Compound & Space group & System & Method & Remark & Result & observed \\
\hline
O6 Pb2 Ru1 Ti1 & Pmm2 & biaxially strained by -0.8% in the (001) plane & r2SCAN meta-GGA & - & largest spin moment on one atom 1.095 μB & - \\
ordered WS1.5Se0.5 & - & 2D sheet & DFT-LDA & doubtful & electron affinity 3.76 eV & - \\
Nb1 S3 Te1 W1 & P3m1 & - & PBE+D3(BJ) & - & density of states within about 0.2 eV of the Fermi level 0.467 states/eV per atom & - \\
Ni3 Sb2 Sn2 & C2/m & sheared by +1.5% between the [010] and [100] axes & DFT (PBEsol) & - & density of states within about 0.2 eV of the Fermi level 0.432 states/eV per atom; energy relative to the unstrained cell 0.632 meV/atom; shear stress 0.762 GPa & - \\
As1 Sc1 Se2 Te1 & - & 2D sheet & DFT (PBE) & doubtful: differences from other cells or methods may come from unequal k-meshes, smearings or other settings & mean in-plane Young's modulus of the sheet 73.03 N/m & - \\
Al1 Ni2 P1 Ti2 & R3m & - & HSEsol & - & calculated smallest direct gap 0.662 eV & - \\
Ba2 O6 Sn1 Ti1 & Fm-3m & - & DFT (PBE) & - & calculated band gap 3.03 eV & - \\
C1 O1 W2 & P-6m2 & - & DFT (PBEsol) & - & formation energy -0.41 eV/atom & - \\
HgZnS2 & P3m1 & - & LDA (VWN) & - & calculated band gap 0.28 eV & - \\
ordered Mg0.5Cd0.5Cu2SiSe4 & Pm & biaxially strained by +1% in the (001) plane & DFT (PBEsol) & - & longest distance from Cd to its first shell of neighbours 2.679 Å; strain normal to the (001) plane -0.974 % & - \\
barium monoferrite (BaFe2S4) & - & under biaxial strain of +2.4% in the (001) plane, other dimensions fixed & AM05 & - & magnetic moment 0.00 μB/atom & - \\
C1 N1 Ti1 V1 & P4/mmm & - & SevenNet-0 (machine-learned potential) & - & formation energy -1.01 eV/atom & - \\
ordered Ta1.5Nb1.5Br8 & Cm & biaxially strained by -0.5% in the (001) plane & SevenNet-l3i5+D3(BJ) (machine-learned potential) & - & energy relative to the unstrained cell 0.500 meV/atom; mean in-plane stress, positive in tension -0.640 GPa & - \\
CrVS4 & Imma & at 2 GPa & HSE06 hybrid DFT & - & calculated band gap 0.00 eV & - \\
dipotassium tetrabromopalladate (K2PdBr4) & P4/mmm & - & DFT (PBEsol) & doubtful & hole mass (harmonic mean over directions) 3.373 m_e & - \\
O3 Ti1 Y1 & Pm-3m & - & DFT (PBE) & - & lowest optical phonon at the zone centre (negative if imaginary) -118.3 cm⁻¹ & - \\
Al1 Bi2 O6 Sc1 & P4/mmm & - & SevenNet-l3i5 (machine-learned potential) & without LO-TO splitting & highest zone-center phonon 778 cm-1 & - \\
As1 In1 Ni6 & P4/mmm & biaxially strained by -1.2% in the (100) plane & DFT (PBEsol) & - & lattice constant c 7.112 Å; density 9.664 g/cm³; mean distance to the nearest neighbour 2.473 Å; shortest distance from In to its first shell of neighbours 2.559 Å; longest distance from In to its first shell of neighbours 2.622 Å; strain normal to the (100) plane 1.480 % & - \\
ordered GaTe0.25Se0.625S0.125 & - & 2D sheet & HSE06@PBE & - & calculated band gap 2.49 eV & - \\
Cu1 O2 Zn1 & Pmc21 & - & DFT (PBE) & - & magnetic moment 0.24 μB/atom & - \\
ordered BaHf0.5Zr0.5O3 & P4/mmm & - & AM05 & - & electron effective mass 0.50 m_e & - \\
titanium(IV) oxide (TiO2) & P3221 & - & DFT (PBEsol) & - & volume 19.7 Å³/atom & TiO2 (P42/mnm): volume 10.41 Å³/atom (diffraction) \\
C1 N4 Si2 & Aea2 & biaxially strained by +1% in the (001) plane & DFT (PBEsol) & doubtful & hole mass (harmonic mean over directions) 1.905 m_e & - \\
In3 Pd8 Sn1 & P-6m2 & - & CHGNet 0.3.0 (machine-learned potential) & - & volume 17.1 Å³/atom & - \\